Simulation summary

compound  space group  case  theory  remark  result  measured
CdZnSn4O10  Amm2, orthorhombic  -  DFT-r2SCAN  -  volume 13.7 Å³/atom  -
Pb3SnTe4  Cmmm, orthorhombic  -  DFT-PBEsol  -  shear modulus (Hill average) 28.24 GPa; Young's modulus (Hill average) 70.15 GPa; Poisson's ratio (Hill average) 0.242; longitudinal speed of sound in a polycrystal 3.241 km/s; transverse speed of sound in a polycrystal 1.891 km/s  -
GeScSbSe4  I-4m2, tetragonal  -  PET-OMat-S (machine-learned potential)  -  volume 25.3 Å³/atom  -
BaCaNI  Pmm2, orthorhombic  at 2 GPa  LAK  doubtful: so small a gap may close between the k-points  theoretical band gap 0.08 eV  -
HfGe3O8  Pm, monoclinic  -  DFT-PBEsol  -  theoretical band gap 3.00 eV  -
VReS2Se2  -  free-standing 2D crystal  DFT-PBEsol  -  mean distance to the nearest neighbour 2.378 Å; height between the outermost atoms 3.156 Å; lattice constant a 3.151 Å; lattice constant b 5.476 Å; mean distance from the V site to its 6 nearest neighbours 2.395 Å  -
ordered W0.5Mo0.5Te2  P-6m2, hexagonal  -  HSE06@PBE  -  theoretical band gap 1.00 eV  -
Mn2CuAuIn8  P422, tetragonal  [110] axis strained uniaxially by -1%  PET-OMat-S (machine-learned potential)  -  volume 20.7 Å³/atom  -
rock-salt NbC  Fm-3m  -  SevenNet-l3i5 (machine-learned potential)  -  volume 11.4 Å³/atom  volume = 11.16 Å³/atom (diffraction)
cubic rubidium germanium bromide  Pm-3m, cubic  -  SevenNet-0 (machine-learned potential)  -  formation energy -1.19 eV/atom  -
TiAg  P4/nmm, tetragonal  using the TiCd cell parameters  WC  doubtful  mean Fermi velocity 2.248 10⁵ m/s  -
NbV  Pm-3m, cubic  using the NbW cell parameters  rSCAN  doubtful  largest spin moment on one atom 1.220 μB  -
CoZrP2  P4/nmm, tetragonal  [001] axis strained uniaxially by +1%  MACE-MPA-0 (machine-learned potential)  -  lowest optical phonon at the zone centre (negative if imaginary) 89.50 cm⁻¹  -
Al3P2As  P3m1  +0.8% biaxial strain in the (0001) plane  DFT-PBE  -  strain normal to the (0001) plane -0.397 %  -
Ca3CdO4  Cmmm, orthorhombic  [100] axis strained uniaxially by -1.5%  DFT-PBEsol  -  lattice constant a 6.589 Å; lattice constant b 9.549 Å; lattice constant c 3.388 Å; density 4.622 g/cm³; mean distance to the nearest neighbour 2.355 Å; shortest distance from Ca to its first shell of neighbours 2.346 Å  -
Mg2GeSiO6  Cc  -  DFT-PBE  -  volume 11.7 Å³/atom  -
cubic rubidium lead bromide  -  using the CsPbBr3 cell parameters  revPBE+D3(BJ)  -  bulk modulus 19 GPa  -
NbWSi4  Amm2  +2.25% biaxial strain in the (010) plane  DFT-PBE  -  longest distance from Nb to its first shell of neighbours 2.792 Å; strain normal to the (010) plane -2.252 %  -
NaSnO3  P4mm  -  SevenNet-0 (machine-learned potential)  without LO-TO splitting  highest zone-center phonon frequency 593 cm-1  -
ordered MoS1.5Se0.5  P-3m1, trigonal  -  r2SCAN+rVV10  -  theoretical smallest direct gap 1.033 eV  -
marcasite-type OsP2  Pnnm  +1.6% uniaxial strain along [010]  CHGNet 0.3.0+D3(BJ) (machine-learned potential)  -  energy relative to the unstrained cell 1.043 meV/atom; uniaxial stress, positive in tension 1.720 GPa  -
Li2SeO4 (lithium selenate)  Cmcm, orthorhombic  -  DFT-PBEsol  doubtful  mean distance from the Se site to its 4 nearest neighbours 1.667 Å  -
Ga4Te2SeS  P3m1, trigonal  +2.4% (0001) biaxial strain  DFT (LDA)  -  volume 26.3 Å³/atom  -
alpha-germanium nitride  -  -  DFT-PBEsol  -  density 5.223 g/cm³; mean distance to the nearest neighbour 1.834 Å; lattice constant a 8.224 Å; lattice constant c 5.946 Å; mean distance from the Ge site to its 4 nearest neighbours 1.841 Å  density = 5.25 g/cm³ (α), a = 8.202, c = 5.941 Å (α)
La2FeAlO6  P4/mmm, tetragonal  -  PET-OMat-S (machine-learned potential)  -  shear modulus (Hill average) 108.9 GPa; Young's modulus (Hill average) 254.5 GPa; elastic constant C11 254.0 GPa; elastic constant C12 65.31 GPa; elastic constant C13 60.74 GPa; elastic constant C33 270.6 GPa  -
γ-silver iodide  -  initial space group I-4m2  DFT-PBEsol  doubtful  static dielectric constant 7.2  static permittivity = 7 (zinc blende)
germanium-II  -  -  PET-OMat-S (machine-learned potential)  without LO-TO splitting  highest zone-center phonon frequency 161 cm-1  Ge (diamond, Fd-3m): highest zone-centre phonon = 300.7 cm⁻¹ (single crystal, 298 K, Raman scattering)
GeO2 (germania)  I4_1/amd, tetragonal  -  DFT (LDA)  -  volume 10.2 Å³/atom  GeO2 (P42/mnm): volume = 9.26 Å³/atom (diffraction)
LaNbO4 (lanthanum niobate)  P-4m2, tetragonal  -  SevenNet-0+D3(BJ) (machine-learned potential)  doubtful  formation energy -2.87 eV/atom  -
tetragonal SrC2  I4/mmm  +3% uniaxial strain along [110]  GW (G0W0 from PBE)  -  theoretical band gap 3.61 eV  -
PbTiO3 (PTO)  R3m, rhombohedral  [0001] axis strained uniaxially by +1%  DFT-PBEsol  -  theoretical band gap 2.15 eV  -
Hf2Ti3N5  R-3m  +1% biaxial strain in the (0001) plane  CHGNet 0.3.0 (machine-learned potential)  -  volume 10.5 Å³/atom  -